Calculated properties

With revTPSS, we obtain for ordered PbSnS0.5Te0.75Se0.75 (P2/m) a calculated VBM–CBM gap of 0.00 eV. With DFT (LDA), we obtain for a (001)-oriented surface of KAl2NbO6 (C2/c) (film 11.3 angstroms in thickness) a calculated VBM–CBM gap of 2.25 eV. With DFT-HSE06, we obtain for the (10-10) surface of Y3RuAl3Sn2 (P-62m) (12.4 Å film) a calculated VBM–CBM gap of 0.00 eV. With HSE12+SOC, we obtain for a two-dimensional (2D) nanosheet of ordered W0.5Mo0.5S0.5Se1.5 (Pmc21) (3-layer slab) a calculated VBM–CBM gap of 1.46 eV. Calculations on a (010)-oriented surface of PtGeTe (Pca21) (film 18.9 angstroms in thickness) with DFT-r2SCAN (remark: doubtful: the gap is so narrow that the bands may be crossed or inverted) yield a calculated VBM–CBM gap of 0.07 eV. With PBEsol+D3(BJ), we obtain for a (11-20)-oriented surface of KBiSe2 (R3m) (film 8.4 angstroms in thickness) a calculated VBM–CBM gap of 1.73 eV. Measurements on bulk KBiSe2 (R-3m) find a band gap of 1.09 eV (powder, diffuse reflectance). Calculations on Li2La4AgAuO4Se4 (I-42m) with B1WC yield a calculated VBM–CBM gap of 2.46 eV. Calculations on a (111)-oriented surface of USn3 (Pm-3m) (film 5.2 angstroms in thickness) with DFT-HSE06 (remark: not the ground state) yield a calculated VBM–CBM gap of 0.00 eV. Measurements on bulk USn3 (Pm-3m) find a band gap of 0 eV (a metal, no gap). With DFT-PBEsol, we obtain for a (11-20)-oriented surface of ordered In0.5Al0.5As0.5Sb0.5 (R3m) (film 8.6 angstroms in thickness) a calculated VBM–CBM gap of 0.83 eV. With DFT-PBEsol, we obtain for a (010)-oriented surface of In3PSb2 (Cm) (film 6.7 angstroms in thickness) a calculated VBM–CBM gap of 0.16 eV. With WC, we obtain for a (010)-oriented surface of V3Al (Cmmm) (film 8.5 angstroms in thickness) a calculated VBM–CBM gap of 0.00 eV. Experimentally, bulk V3Al (A15, Pm-3n) has a band gap of 0 eV (a metal, no gap). With BEEF-vdW, we obtain for a (110) film of ScNi (about 9 Å thick) a calculated VBM–CBM gap of 0.00 eV. With DFT-HSE06, we obtain for a (010)-oriented surface of Au4AgSn (C2/m) (film 13.2 angstroms in thickness) a calculated VBM–CBM gap of 0.00 eV. Calculations on the (010) surface of In2AlSb3 (Imm2) (13.5 Å film) with DFT-PBEsol yield a calculated VBM–CBM gap of 0.68 eV. With evGW0@r2SCAN, we obtain for ScSnSbTe4 (Cm) a calculated VBM–CBM gap of 0.65 eV. With DFT-PBEsol, we obtain for the (001) surface of SrOsO3 (C2/m) (4.1 Å film) a calculated VBM–CBM gap of 0.15 eV.